Mg3ZnO4 in #65, using the Mg3MnO4 cell parameters / HSE / mean distance to the nearest neighbour: 2.123 Å / mean distance from the Zn site to its 6 nearest neighbours: 2.153 Å
SrGeSb2O8 in C2/m / AM05 (remark: doubtful: it includes the strain energy of another functional's geometry) / formation energy: -1.54 eV/atom
Ti3NbC2N2 in #160 / r²SCAN / formation energy: -1.37 eV/atom
CoAgCu3 in #160, (0001)-plane biaxial strain: -2% / GGA-PBEsol / magnetic moment: 0.29 μB/atom
Ca2Al2Te5 in #164 / HSE03 / theoretical smallest direct gap: 0.892 eV
MnAl2TiO6 in #146, (0001)-plane biaxial strain: +0.5% / HSE (remark: not the ground state) / strain normal to the (0001) plane: -0.333 %
TiNi5Cu2 in #139, (001)-plane biaxial strain: -0.8% / EAM (force field) / energy relative to the unstrained cell: 0.817 meV/atom / mean in-plane stress, positive in tension: -1.454 GPa
Cu2ZnSnSTe3 in Cm / r²SCAN / density of states within about 0.2 eV of the Fermi level: 0.043 states/eV per atom
chalcostibite copper antimony disulphide, -2.4% [010] uniaxial strain / CHGNet 0.3.0+D3(BJ) (machine-learned potential) (remark: doubtful: it relaxed to a cell whose proportions differ from the given one's by over 8%) / volume: 19.6 Å³/atom [measured: unstrained CuSbS2 (Pnma): volume 20.69 Å³/atom (diffraction)]
TiCr2NbO8 in #21, at 3 gigapascals / r²SCAN / volume: 11.3 Å³/atom
InGa3Tl4Se8 in #156, (0001)-plane biaxial strain: +0.5% / HSE06+D3(BJ) / theoretical band gap: 0.40 eV
LiAg2TaSe4 in #82, -1.5% [100] uniaxial strain / HSE (remark: doubtful) / hole mass (harmonic mean over directions): 0.872 m_e
FeIr2Ga3 in #123 / PET-OMat-S (machine-learned potential) (remark: without LO-TO splitting) / highest zone-center phonon: 258 cm-1
SnSe2 in P21/c / rev-vdW-DF2 / theoretical smallest direct gap: 0.748 eV [measured: SnSe2 (CdI2 type (C6), P-3m1): smallest direct gap 1.62 eV (direct transition, optical absorption)]
InAlB2P4 in #156 / PET-MAD-S 1.6 (machine-learned potential) / shear modulus (Hill average): 54.25 GPa / Young's modulus (Hill average): 137.2 GPa / elastic constant C11: 157.2 GPa / elastic constant C12: 43.48 GPa / elastic constant C13: 58.92 GPa / elastic constant C33: 271.7 GPa
Mn2PbAl in #123 / HSE03 / theoretical band gap: 0.00 eV
D019 Ni3In, -1.6% [0001] uniaxial strain / HSE (remark: doubtful) / volume: 13.1 Å³/atom
SrCuSF in #129, -1.2% [001] uniaxial strain / HSE / theoretical smallest direct gap: 2.875 eV / median energy of the optical transitions: 7.730 eV / energy relative to the unstrained cell: 0.659 meV/atom / uniaxial stress, positive in tension: -0.851 GPa [measured: unstrained SrCuSF (P4/nmm): band gap 3.1 eV]
PdAgCuSe4 in #74 / r²SCAN / volume: 21.6 Å³/atom
RaAgSCl in P4/nmm / GGA-PBEsol / bulk modulus: 44 GPa
AgAl4 in R-3m, -3.6% uniaxial strain along [1-100] / HSE / theoretical band gap: 0.00 eV
Ge3Se4 in #12, (010)-plane biaxial strain: -1.6% / r²SCAN / density of states within about 0.2 eV of the Fermi level: 0.344 states/eV per atom / energy relative to the unstrained cell: 3.785 meV/atom / mean in-plane stress, positive in tension: -1.558 GPa
RuAl2 in #139, +2% [110] uniaxial strain / SCAN / reflectance at 589 nm: 42.88 % / refractive index at 589 nm: 4.590 / extinction coefficient at 589 nm: 0.946 / refractive index at 193 nm: 2.296 / extinction coefficient at 193 nm: 2.584
CuCo4NiGa2 in #166 / r²SCAN / volume: 11.3 Å³/atom